Computed values

Crystal, Symmetry, System, Theory, Remark, Result, expt.
trigonal Br6 Ca1 Rb1 Sb1, #149, -, DFT-HSE06, -, compression modulus 11 GPa, -
tetragonal Cl2 I2 K2 Mg1, #139, at 1.5 GPa, MN12-SX, -, computed band-gap energy 5.02 eV, -
triclinic Al5 Ni4, #2, -, DFT-PBEsol, without LO-TO splitting, highest Γ-point phonon frequency 436 cm⁻¹, -
orthorhombic Co4 Mo1 Nb1 Ni2, #65, lattice fixed to that of NbMoIr₂Co₄, DFT-r2SCAN, -, magnetic moment per atom 0.27 Bohr magnetons per atom, -
rhombohedral K1 Sc1 Te2, #166, -, DFT-r2SCAN, -, compression modulus 33 GPa, -
rhombohedral Cl1 Li4 N1, #166, -1.5% biaxial strain parallel to (101̄0), DFT-r2SCAN, -, computed smallest direct gap 2.549 eV, -
Li3BiO4, I4/mmm, -, DFT-r2SCAN, -, volume 9.9 Å3/atom, -
rhombohedral BaIrF₆ (barium hexafluoroiridate(IV)), #166, under uniaxial strain of -1.5% in the [112̄0] direction, SevenNet-0 (machine-learned potential), -, volume 15.5 Å3/atom, "unstrained BaIrF6 (R-3): volume = 14.38 Å³/atom (293 K, diffraction)"
tetragonal Ca1 N1 O2 Ta1, #123, -, DFT-r2SCAN, -, ΘD (elastic) 608.3 K, -
Co2FeSi, Fm-3m, -, DFT (LDA), -, volume 10.4 Å3/atom, -
orthorhombic Al2 Co2 Ir1 Mn2 Pd1, #74, -, DFT-r2SCAN, -, magnetic moment per atom 1.17 Bohr magnetons per atom, -
orthorhombic Mo1 N3 Ti2, #71, at 6 GPa, LAK, -, density of states N(E) averaged over approximately EF ± 0.2 eV 0.397 states/eV per atom, -
monoclinic Lu2 S7 Si2, #12, -, B3PW91, -, computed smallest direct gap 3.469 eV, -
tetragonal Cu2 Ge1 Sb2, #122, -, DFT-HSE06, -, computed band-gap energy 0.00 eV, -
hexagonal Mg1 N1 Sc2, #194, +1.5% biaxial strain parallel to (0001), vdW-DF, -, density of states N(E) averaged over approximately EF ± 0.2 eV 1.044 states/eV per atom, -
ilmenite-type ZnSiO3, R-3, -, DFT-r2SCAN, -, volume 9.0 Å3/atom, ZnSiO3 (C2/c): volume = 11.05 Å³/atom (diffraction)
BeZnSe2, Cc, -, DFT-HSE06, -, ΔE relative to the Cm configuration 0.046 meV per atom, -
monoclinic Se2 Sn3 Te1, #10, -, PET-OMAD-S (machine-learned potential), -, isotropic shear modulus μ (Hill approximation) 21.94 GPa; isotropic Young's modulus in the Voigt–Reuss–Hill (VRH) scheme 57.39 GPa; Poisson's ratio (Hill) 0.308; isotropic aggregate VP 3.528 km s⁻¹; polycrystalline transverse sound velocity 1.858 km s⁻¹; ΘD (elastic) 203.8 K, -
monoclinic Co3 Cu1 Ni4, #8, -, PET-OMat-S (machine-learned potential), -, wavenumber of the lowest-lying optical phonon at the Brillouin zone centre (negative if imaginary) 93.74 cm⁻¹, -
orthorhombic Ir1 Ru1 Y1, #74, -, DFT-PBEsol, "doubtful: the average over energy may be far from the value at the Fermi level itself, and can even change the other way", density of states N(E) averaged over approximately EF ± 0.2 eV 0.952 states/eV per atom, -
monoclinic F1 O2 Se1 Tl1, #11, -, SevenNet-0 (machine-learned potential), -, volume 22.4 Å3/atom, -
tetragonal Ag1 Au8, #139, "+1% [110] uniaxial strain, lateral dimensions fixed", HISS, doubtful, density of states N(E) averaged over approximately EF ± 0.2 eV 0.225 states/eV per atom, -
orthorhombic Hg1 Mg1 Te3 Zn1, #44, -, DFT-HSE06, -, computed band-gap energy 1.50 eV, -
Ge5Te7, C2/m, on the lattice of Ge5Se7, DFT-PBEsol, doubtful, density of states N(E) averaged over approximately EF ± 0.4 eV 0.465 states/eV per atom, -
In2ZnSiO4, C2/m, -, GAM, -, density of states N(E) averaged over approximately EF ± 0.2 eV 0.041 states/eV per atom, -
tetragonal Co1 Fe3 Ni12, #123, -, vdW-DF2, -, density of states N(E) averaged over approximately EF ± 0.4 eV 1.092 states/eV per atom; near-EF spin polarization -63.94 %; highest spin magnetic moment among all atomic sites 2.768 μB, -
trigonal C3 Mo2 Nb4, #156, -, PET-OMat-S (machine-learned potential), -, wavenumber of the lowest-lying optical phonon at the Brillouin zone centre (negative if imaginary) 54.58 cm⁻¹, -
tetragonal Fe2 Mn1 Ni1 Pt2, #123, -, DFT-r2SCAN, not the ground state, volume 13.4 Å3/atom, -
orthorhombic ordered Ge₀.₅Si₃.₅C, #44, -, DFT-PBEsol, -, volume 15.5 Å3/atom, -
tetragonal Ga1 Na1 S2, #122, -, SCAN, -, volume 22.8 Å3/atom, -
trigonal C6 Ta3 Ti2 W1, #164, under uniaxial strain of -0.5% in the [112̄0] direction, DFT-r2SCAN, -, unit-cell parameter a 3.116 Å; lattice parameter c 15.25 Å; D_calc 11.62 g/cm^3; mean distance to the closest neighbouring atom 2.190 Å; smallest first-neighbour distance of titanium 2.185 Å; maximum first-shell bond length around titanium 2.202 Å, -
triclinic C₁₈H₁₂CuS₁₂, #2, -, SOGGA, -, computed band-gap energy 0.00 eV, -